DFT results

r²SCAN+rVV10 run on NdNiCl [P-3m1] finished: atomic volume = 23.5 A^3/atom
r2SCAN meta-GGA run on FeNdGe2 [P21/m] finished: atomic volume = 19.3 A^3/atom
rev-vdW-DF2 run on Pm2SCl2 [R-3m] finished: atomic volume = 25.6 A^3/atom
r²SCAN+U run on Zn5O10As2 [P-1] finished: atomic volume = 11.9 A^3/atom
r2SCAN meta-GGA run on sodium triniobate [P21/c] finished: atomic volume = 12.2 A^3/atom [expt.: NaNb3O8 (Pmmn): volume = 14.05 Å³/atom (diffraction)]
r2SCAN meta-GGA run on CaGd4O7 [P-1] finished: atomic volume = 14.9 A^3/atom
r2SCAN meta-GGA run on Gd3ONSe2 [C2/m] finished: atomic volume = 21.4 A^3/atom
HSE06 hybrid DFT run on MgAg2GeS4 [Pc] finished: atomic volume = 22.7 A^3/atom
r2SCAN meta-GGA run on Zn2Ba3Ge2 [Immm] finished: atomic volume = 31.0 A^3/atom
HSE06 hybrid DFT run on ThO2 [Fm-3m] finished: atomic volume = 14.5 A^3/atom [expt.: volume = 14.57 Å³/atom (diffraction)]
r2SCAN meta-GGA run on magnesium bismuthate [P42/mnm] finished: atomic volume = 12.7 A^3/atom
r2SCAN meta-GGA run on Sr2GaTaO6 [I4/m] finished: atomic volume = 12.3 A^3/atom [expt.: volume = 12.27 Å³/atom (298 K, diffraction)]
r²SCAN+rVV10 run on Sb2TeBr [R-3m] finished: atomic volume = 33.8 A^3/atom
r²SCAN+rVV10 run on monoclinic silver orthovanadate finished: atomic volume = 14.1 A^3/atom [expt.: volume = 14.58 Å³/atom (100 K, diffraction)]
r2SCAN meta-GGA run on ZnHgTeS [R3m] finished: atomic volume = 27.1 A^3/atom
r2SCAN meta-GGA run on Sc6Ni2Sn [Immm] finished: atomic volume = 20.5 A^3/atom